{"formula": "CBr2Se4", "sg": "Pna21", "case": "-1.5% uniaxial strain along [010]", "measured": "unstrained CBr2Se4 (Pna21): volume = 26.82 Å³/atom (diffraction)", "xc": "r2SCAN+D3(BJ)", "remark": "doubtful: it relaxed to a cell whose proportions differ from the given one's by over 8%", "volume per atom [Å³ per atom]": 26.7}
{"formula": "SiCoGe", "sg": "Pnma", "case": "+2% strain applied along the [010] axis", "xc": "r²SCAN", "volume per atom [Å³ per atom]": 14.1}
{"formula": "Bi3Ca3As2PS3", "sg": "Cm", "xc": "r2SCAN+D3(BJ)", "volume per atom [Å³ per atom]": 25.0}
{"formula": "Ag2Au", "sg": "Immm", "xc": "GGA-PBEsol", "volume per atom [Å³ per atom]": 16.7}